Simulation summary

compound, space group, case, expt., method, remark, result
B3As2N, Cmc21, -, -, mTASK, -, effective mass of electrons 0.31 mₑ
MgCd3Zn2Se6, P3m1, -, -, DFT (PBEsol), -, effective mass of electrons 0.09 mₑ
Ga6As5Sb, No. 25, -, -, LAK, -, calculated Eg 0.9 eV
Pb5HgSe4Te2, No. 187, -, -, hybrid DFT (HSE06), -, V/N 37 A^3/atom
Co2NiSi3P6, No. 5, -, -, LAK, doubtful: it includes the strain energy of another functional's geometry, enthalpy of formation -0.1 eV per atom
Ta4Nb3, No. 191, -1.2% biaxial strain in the (0001) plane, -, MACE-MPA-0 (machine-learned potential), -, elastic strain energy 6.152 meV per atom; mean in-plane stress (negative in compression) -4.555 GPa
Y4AsS3, I4/mmm, -, -, hybrid DFT (HSE06), -, wavenumber of the lowest-lying optical phonon at the Brillouin zone centre (negative if imaginary) 97.92 cm^-1
MgSc2Ga, No. 123, -, -, DFT (r2SCAN), without LO-TO splitting, highest Γ-point phonon frequency 306 cm^-1
YGaN2, P-4m2, +1% uniaxial strain along [100], -, GLLB-SC, -, calculated Eg 1.5 eV
HfCoNiSi3, No. 160, at 6 GPa, -, DFT (LDA), -, DOS within ~0.2 eV of EF 0.348 states/eV per atom
TiNiPd2, P4/mmm, at 6 GPa, -, DFT (r2SCAN), -, volume strain εV -2.751 %
PdNi2Zn, No. 123, -, -, AM05+SOC, -, DOS within ~0.2 eV of EF 1.047 states/eV per atom; largest on-site spin moment 0.525 μB; highest atom-resolved orbital moment mL in absolute value 0.039 μB
AuAsSe, No. 8, on the lattice of AuAsTe, -, HSE06+D3(BJ), -, wavenumber of the lowest-lying optical phonon at the Brillouin zone centre (negative if imaginary) 62.69 cm^-1
SrMg2Zn2, C2/m, -, -, DFT (r2SCAN), -, enthalpy of formation -0.1 eV per atom
Mg2ZrTaN4, No. 10, -, -, DFT (PBEsol), -, Debye temperature from elastic constants 669.8 K
Cu8PdPt, No. 83, -, -, DFT (r2SCAN), doubtful, DOS within ~0.2 eV of EF 0.366 states/eV per atom
CoNiSn4, No. 123, -, -, SevenNet-0 (machine-learned potential), -, wavenumber of the lowest-lying optical phonon at the Brillouin zone centre (negative if imaginary) 29.74 cm^-1
ScPtIn, P-62m, -, -, BEEF-vdW, -, DOS within ~0.2 eV of EF 0.701 states/eV per atom
MgZrAuZn, F-43m, -, -, MS-PBEl, -, DOS within ~0.2 eV of EF 0.396 states/eV per atom; average Fermi velocity 5.876 10⁵ m/s
CoNiPd, No. 44, -, -, MACE-MPA-0 (machine-learned potential), -, V/N 13 A^3/atom
cubic diamond (C), -, +1.12% shear strain between [001] and [110], -, r²SCAN+D3(BJ)-ATM, -, elastic strain energy 1.303 meV per atom; tangential stress 6.635 GPa
NaAsS2, Pm, on the lattice of NaSbS2, unstrained NaAsS2 (P21/c): band gap = 2.23 eV, B1WC, -, calculated Eg (direct) 1.147 eV
CaAg5In, No. 119, -, -, PET-OMAD-S (machine-learned potential), -, elastic constant C44 18.64 GPa; Poisson's ratio νH in the Hill approximation 0.352; longitudinal acoustic velocity (polycrystalline average) 3.663 km s⁻¹; transverse elastic wave velocity in the polycrystal 1.753 km s⁻¹; Debye temperature from elastic constants 217.9 K
MnFeF6, No. 148, -, -, DFT (r2SCAN), not the ground state, magnetic moment 1.1 Bohr magnetons per atom
D1a WNi4, -, -, -, DFT (LDA), -, DOS within ~0.2 eV of EF 0.889 states/eV per atom
InB6P7, No. 44, -, -, hybrid DFT (HSE06), -, enthalpy of formation -0.3 eV per atom
In4LiI5, R-3m, -, -, PET-OMat-S (machine-learned potential), -, enthalpy of formation -0.7 eV per atom
cubic CaZrF6, Fm-3m, +0.8% biaxial strain in the (001) plane, -, rMS-RPBEl, -, elastic strain energy 0.680 meV per atom; mean in-plane stress (negative in compression) 1.067 GPa
Ga3AlAs2Sb2, No. 25, -, -, rSCAN, doubtful: it includes the strain energy of another functional's geometry, enthalpy of formation -0.3 eV per atom
HgZnSe2, Pna21, -, -, MACE-MPA-0 (machine-learned potential), -, bulk modulus K 48 GPa
Cd4S3Se, I4/mmm, +2% uniaxial strain along [100], -, DFT (r2SCAN), without LO-TO splitting, highest Γ-point phonon frequency 255 cm^-1
SrAu2CuSn, No. 119, -, -, DFT (PBEsol), -, ρ0 × λ (∥ c) 18.33 10⁻¹⁶ Ω m²